{"formula": "Si3Ge2C3", "sg": "Fmm2", "xc": "GFN1-xTB (tight binding)", "Voigt–Reuss–Hill shear modulus [GPa]": 80.70, "isotropic Young's modulus in the Voigt–Reuss–Hill (VRH) scheme [GPa]": 203.8, "mixing energy relative to Si3Ge and GeC3 in the P-4m2 structure [meV per atom]": -47.68}
{"formula": "Cs4PBr", "sg": "#166", "xc": "GGA-PBE", "Voigt–Reuss–Hill shear modulus [GPa]": 3.50, "isotropic Young's modulus in the Voigt–Reuss–Hill (VRH) scheme [GPa]": 9.09, "elastic stiffness constant C11 [GPa]": 13.16, "elastic stiffness constant C12 [GPa]": 5.78, "elastic stiffness constant C13 [GPa]": 4.90, "elastic stiffness constant C33 [GPa]": 10.59}
{"formula": "MgZnSiS4", "sg": "Imma", "xc": "MACE-MPA-0 (machine-learned potential)", "Voigt–Reuss–Hill shear modulus [GPa]": 27.36, "isotropic Young's modulus in the Voigt–Reuss–Hill (VRH) scheme [GPa]": 73.48, "highest Gamma-point phonon wavenumber of the calculated cell [1/cm]": 400.1, "ν_VRH": 0.343, "speed of sound (longitudinal, polycrystalline) [km/s]": 6.101, "transverse elastic wave velocity in the polycrystal [km/s]": 2.984}
{"formula": "ordered In0.5Ga0.25Al0.25As0.75P0.25", "sg": "#8", "xc": "PET-OMAD-S (machine-learned potential)", "Voigt–Reuss–Hill shear modulus [GPa]": 30.34, "isotropic Young's modulus in the Voigt–Reuss–Hill (VRH) scheme [GPa]": 78.18, "mixing energy relative to In2GaAlAs4 and In2GaAlP4 in the Cm structure [meV per atom]": 5.041, "ν_VRH": 0.289, "empirical-model Hv [GPa]": 4.581, "speed of sound (longitudinal, polycrystalline) [km/s]": 4.568}
{"formula": "CdO", "sg": "#225", "xc": "GGA-PBE", "Voigt–Reuss–Hill shear modulus [GPa]": 44.42, "isotropic Young's modulus in the Voigt–Reuss–Hill (VRH) scheme [GPa]": 119.3, "elastic stiffness constant C11 [GPa]": 180.4, "elastic stiffness constant C12 [GPa]": 99.66, "elastic stiffness constant C44 [GPa]": 47.35, "ν_VRH": 0.343}
{"formula": "ordered Ga0.6Al0.4P0.2As0.8", "sg": "#160", "xc": "SevenNet-l3i5 (machine-learned potential)", "Voigt–Reuss–Hill shear modulus [GPa]": 31.53, "isotropic Young's modulus in the Voigt–Reuss–Hill (VRH) scheme [GPa]": 81.12, "elastic stiffness constant C11 [GPa]": 111.1, "elastic stiffness constant C12 [GPa]": 43.03, "elastic stiffness constant C13 [GPa]": 35.41, "elastic stiffness constant C33 [GPa]": 119.8}
{"formula": "La4P3N", "sg": "#221", "xc": "PET-OMAD-S (machine-learned potential)", "Voigt–Reuss–Hill shear modulus [GPa]": 29.12, "isotropic Young's modulus in the Voigt–Reuss–Hill (VRH) scheme [GPa]": 78.54, "highest Gamma-point phonon wavenumber of the calculated cell [1/cm]": 199.3, "ν_VRH": 0.348, "speed of sound (longitudinal, polycrystalline) [km/s]": 4.775, "transverse elastic wave velocity in the polycrystal [km/s]": 2.302}
{"formula": "SnPbSe2", "sg": "#123", "xc": "LDA", "remark": "doubtful: the result may have an error that comes from the set-up or the analysis", "Voigt–Reuss–Hill shear modulus [GPa]": 34.27, "isotropic Young's modulus in the Voigt–Reuss–Hill (VRH) scheme [GPa]": 86.62, "ν_VRH": 0.264, "speed of sound (longitudinal, polycrystalline) [km/s]": 3.737, "transverse elastic wave velocity in the polycrystal [km/s]": 2.117, "Debye temperature from elastic constants [K]": 235.8}
{"formula": "HfZrSi2S2", "sg": "Imma", "xc": "PET-MAD-S 1.6+D3(BJ) (machine-learned potential)", "Voigt–Reuss–Hill shear modulus [GPa]": 89.42, "isotropic Young's modulus in the Voigt–Reuss–Hill (VRH) scheme [GPa]": 219.1, "highest Gamma-point phonon wavenumber of the calculated cell [1/cm]": 395.5, "mixing energy relative to ZrSiS and HfSiS in the P4/nmm structure [meV per atom]": -1.388, "ν_VRH": 0.225, "speed of sound (longitudinal, polycrystalline) [km/s]": 6.216}
{"formula": "ZrSn2GeO8", "sg": "#6", "xc": "rigid-ion Morse (force field)", "Voigt–Reuss–Hill shear modulus [GPa]": 122.0, "isotropic Young's modulus in the Voigt–Reuss–Hill (VRH) scheme [GPa]": 313.1, "highest Gamma-point phonon wavenumber of the calculated cell [1/cm]": 916.3, "mixing energy relative to Sn3GeO8 and Zr3GeO8 in the P2/m structure [meV per atom]": 0.762}
{"formula": "TaMoN2", "sg": "#164", "xc": "PET-OMAD-S (machine-learned potential)", "Voigt–Reuss–Hill shear modulus [GPa]": 202.1, "isotropic Young's modulus in the Voigt–Reuss–Hill (VRH) scheme [GPa]": 504.7, "elastic stiffness constant C11 [GPa]": 518.5, "elastic stiffness constant C12 [GPa]": 218.8, "elastic stiffness constant C13 [GPa]": 214.9, "elastic stiffness constant C33 [GPa]": 703.3}
{"formula": "Si6Sn3Ge2C", "sg": "#143", "xc": "PET-MAD-S 1.6 (machine-learned potential)", "Voigt–Reuss–Hill shear modulus [GPa]": 49.15, "isotropic Young's modulus in the Voigt–Reuss–Hill (VRH) scheme [GPa]": 122.1, "highest Gamma-point phonon wavenumber of the calculated cell [1/cm]": 638.9, "mixing energy relative to Si2SnGe and Si2SnC in the P31m structure [meV per atom]": 38.99, "ν_VRH": 0.242, "speed of sound (longitudinal, polycrystalline) [km/s]": 5.745}
{"formula": "Ga3AsSbP", "sg": "#8", "xc": "MACE-MPA-0+D3(BJ) (machine-learned potential)", "Voigt–Reuss–Hill shear modulus [GPa]": 35.09, "isotropic Young's modulus in the Voigt–Reuss–Hill (VRH) scheme [GPa]": 90.28, "highest Gamma-point phonon wavenumber of the calculated cell [1/cm]": 354.6, "mixing energy relative to Ga3AsSb2 and Ga3AsP2 in the Cmc21 structure [meV per atom]": 12.38}
{"formula": "ordered Al0.625In0.25Ga0.125As", "sg": "#119", "xc": "PET-MAD-S 1.6 (machine-learned potential)", "Voigt–Reuss–Hill shear modulus [GPa]": 35.16, "isotropic Young's modulus in the Voigt–Reuss–Hill (VRH) scheme [GPa]": 89.22, "highest Gamma-point phonon wavenumber of the calculated cell [1/cm]": 360.4, "mixing energy relative to InGa3As4 and Al3InAs4 in the P-43m structure [meV per atom]": 0.612}
{"formula": "ordered CdSe0.5S0.25Te0.25", "sg": "#38", "xc": "PET-OMat-S (machine-learned potential)", "Voigt–Reuss–Hill shear modulus [GPa]": 14.25, "isotropic Young's modulus in the Voigt–Reuss–Hill (VRH) scheme [GPa]": 38.53, "highest Gamma-point phonon wavenumber of the calculated cell [1/cm]": 233.0, "mixing energy relative to Cd4S3Te and Cd4Se3Te in the Amm2 structure [meV per atom]": 4.570, "ν_VRH": 0.352, "speed of sound (longitudinal, polycrystalline) [km/s]": 3.455}
{"formula": "Fe3Cu3Al2", "sg": "#166", "xc": "SevenNet-0 (machine-learned potential)", "Voigt–Reuss–Hill shear modulus [GPa]": 30.36, "isotropic Young's modulus in the Voigt–Reuss–Hill (VRH) scheme [GPa]": 84.66, "elastic stiffness constant C11 [GPa]": 224.2, "elastic stiffness constant C12 [GPa]": 96.03, "elastic stiffness constant C13 [GPa]": 70.80, "elastic stiffness constant C33 [GPa]": 275.2}
{"formula": "ordered Cs0.25Rb0.75F", "sg": "#221", "xc": "r²SCAN", "Voigt–Reuss–Hill shear modulus [GPa]": 12.80, "isotropic Young's modulus in the Voigt–Reuss–Hill (VRH) scheme [GPa]": 33.40, "highest Gamma-point phonon wavenumber of the calculated cell [1/cm]": 196.2, "mixing energy relative to RbF and CsF in the Fm-3m structure [meV per atom]": 14.73, "ν_VRH": 0.305, "speed of sound (longitudinal, polycrystalline) [km/s]": 3.350}
{"formula": "Sn3ZnO4", "sg": "#25", "xc": "MACE-MPA-0+D3(BJ) (machine-learned potential)", "Voigt–Reuss–Hill shear modulus [GPa]": 16.89, "isotropic Young's modulus in the Voigt–Reuss–Hill (VRH) scheme [GPa]": 44.65, "ν_VRH": 0.322}
{"formula": "HfZr2TiNbN5", "sg": "#44", "xc": "MACE-MPA-0 (machine-learned potential)", "Voigt–Reuss–Hill shear modulus [GPa]": 111.7, "isotropic Young's modulus in the Voigt–Reuss–Hill (VRH) scheme [GPa]": 294.1, "highest Gamma-point phonon wavenumber of the calculated cell [1/cm]": 519.6, "mixing energy relative to HfTi3NbN5 and HfZr3NbN5 in the Imm2 structure [meV per atom]": 14.92, "ν_VRH": 0.317, "speed of sound (longitudinal, polycrystalline) [km/s]": 7.078}
{"formula": "ZnCd7Te8", "sg": "P3m1", "xc": "MACE-MPA-0 (machine-learned potential)", "Voigt–Reuss–Hill shear modulus [GPa]": 12.59, "isotropic Young's modulus in the Voigt–Reuss–Hill (VRH) scheme [GPa]": 33.69, "highest Gamma-point phonon wavenumber of the calculated cell [1/cm]": 151.2, "mixing energy relative to CdTe and ZnTe in the P63mc structure [meV per atom]": 3.950, "ν_VRH": 0.338, "speed of sound (longitudinal, polycrystalline) [km/s]": 3.081}
{"formula": "Zr2Ti2NbN5", "sg": "C2/m", "xc": "MACE-MPA-0 (machine-learned potential)", "Voigt–Reuss–Hill shear modulus [GPa]": 114.6, "isotropic Young's modulus in the Voigt–Reuss–Hill (VRH) scheme [GPa]": 299.8, "ν_VRH": 0.308, "speed of sound (longitudinal, polycrystalline) [km/s]": 7.860, "transverse elastic wave velocity in the polycrystal [km/s]": 4.143, "Debye temperature from elastic constants [K]": 620.7}
{"formula": "PtAgIrAu3", "sg": "P4mm", "xc": "PET-MAD-S 1.6 (machine-learned potential)", "Voigt–Reuss–Hill shear modulus [GPa]": 32.81, "isotropic Young's modulus in the Voigt–Reuss–Hill (VRH) scheme [GPa]": 91.57, "elastic stiffness constant C11 [GPa]": 229.5, "elastic stiffness constant C12 [GPa]": 98.25, "elastic stiffness constant C13 [GPa]": 122.5, "elastic stiffness constant C33 [GPa]": 172.3}
{"formula": "Ti2CoCuSb2", "sg": "#160", "xc": "GGA-PBEsol", "Voigt–Reuss–Hill shear modulus [GPa]": 56.50, "isotropic Young's modulus in the Voigt–Reuss–Hill (VRH) scheme [GPa]": 148.3, "elastic stiffness constant C11 [GPa]": 204.2, "elastic stiffness constant C12 [GPa]": 97.06, "elastic stiffness constant C13 [GPa]": 92.89, "elastic stiffness constant C33 [GPa]": 209.3}
{"formula": "Ta3CoW2Mo3", "sg": "#146", "xc": "EAM (force field)", "Voigt–Reuss–Hill shear modulus [GPa]": 93.69, "isotropic Young's modulus in the Voigt–Reuss–Hill (VRH) scheme [GPa]": 245.9, "highest Gamma-point phonon wavenumber of the calculated cell [1/cm]": 225.3, "mixing energy relative to TaWMo and TaCoMo in the P3m1 structure [meV per atom]": -12.59}
{"formula": "Fe3PtPdNi", "sg": "#38", "xc": "MACE-MPA-0 (machine-learned potential)", "Voigt–Reuss–Hill shear modulus [GPa]": 74.76, "isotropic Young's modulus in the Voigt–Reuss–Hill (VRH) scheme [GPa]": 196.6, "ν_VRH": 0.315, "speed of sound (longitudinal, polycrystalline) [km/s]": 5.011, "transverse elastic wave velocity in the polycrystal [km/s]": 2.605, "Debye temperature from elastic constants [K]": 366.7}
{"formula": "Fe3Co2Ni", "sg": "#123", "xc": "PET-OMat-S (machine-learned potential)", "Voigt–Reuss–Hill shear modulus [GPa]": 36.19, "isotropic Young's modulus in the Voigt–Reuss–Hill (VRH) scheme [GPa]": 101.1, "elastic stiffness constant C11 [GPa]": 171.7, "elastic stiffness constant C12 [GPa]": 170.9, "elastic stiffness constant C13 [GPa]": 150.6, "elastic stiffness constant C33 [GPa]": 184.5}
{"formula": "Ni3PdGeSi3", "sg": "#6", "xc": "PET-OMat-S (machine-learned potential)", "Voigt–Reuss–Hill shear modulus [GPa]": 55.24, "isotropic Young's modulus in the Voigt–Reuss–Hill (VRH) scheme [GPa]": 147.4, "highest Gamma-point phonon wavenumber of the calculated cell [1/cm]": 379.8, "mixing energy relative to Ni4GeSi3 and Pd4GeSi3 in the Pm structure [meV per atom]": 22.26}
{"formula": "In2GaTe3", "sg": "#71", "xc": "MACE-MPA-0 (machine-learned potential)", "Voigt–Reuss–Hill shear modulus [GPa]": 17.82, "isotropic Young's modulus in the Voigt–Reuss–Hill (VRH) scheme [GPa]": 46.51, "ν_VRH": 0.305, "speed of sound (longitudinal, polycrystalline) [km/s]": 3.139, "transverse elastic wave velocity in the polycrystal [km/s]": 1.663, "Debye temperature from elastic constants [K]": 179.5}
{"formula": "Ga4AlSb5", "sg": "Imm2", "xc": "GGA-PBEsol", "Voigt–Reuss–Hill shear modulus [GPa]": 30.78, "isotropic Young's modulus in the Voigt–Reuss–Hill (VRH) scheme [GPa]": 77.23, "ν_VRH": 0.255, "empirical-model Hv [GPa]": 4.648, "speed of sound (longitudinal, polycrystalline) [km/s]": 4.204}
{"formula": "3C-SiC", "xc": "GGA-PBE", "Voigt–Reuss–Hill shear modulus [GPa]": 186.6, "isotropic Young's modulus in the Voigt–Reuss–Hill (VRH) scheme [GPa]": 433.2, "elastic stiffness constant C11 [GPa]": 383.6, "elastic stiffness constant C12 [GPa]": 127.2, "elastic stiffness constant C44 [GPa]": 240.1, "ν_VRH": 0.161, "observed": "shear modulus 168 GPa (β, ZnS type), Young's modulus 420 GPa (β), C11 390 GPa (cubic), C12 142 GPa (zinc blende (3C, beta), quoted earlier experiment), C44 256 GPa (cubic), Poisson's ratio 0.17 (β)"}
{"formula": "Hf3Zn2CoGa3", "sg": "P-6", "xc": "PET-OMat-S (machine-learned potential)", "Voigt–Reuss–Hill shear modulus [GPa]": 34.31, "isotropic Young's modulus in the Voigt–Reuss–Hill (VRH) scheme [GPa]": 93.55, "highest Gamma-point phonon wavenumber of the calculated cell [1/cm]": 230.3, "ν_VRH": 0.364, "speed of sound (longitudinal, polycrystalline) [km/s]": 3.929, "transverse elastic wave velocity in the polycrystal [km/s]": 1.819}
{"formula": "ordered CaSn0.5Ge0.5", "sg": "#38", "xc": "PET-OMat-S (machine-learned potential)", "Voigt–Reuss–Hill shear modulus [GPa]": 22.69, "isotropic Young's modulus in the Voigt–Reuss–Hill (VRH) scheme [GPa]": 57.30, "ν_VRH": 0.263, "speed of sound (longitudinal, polycrystalline) [km/s]": 4.190, "transverse elastic wave velocity in the polycrystal [km/s]": 2.377, "Debye temperature from elastic constants [K]": 258.9}